C10H9AuBrNS (P-1): calculated and measured properties

Volume
- calculated, r²SCAN+rVV10: 11.62 Å³/atom
- experiment: 12.16 Å³/atom (223 K, diffraction)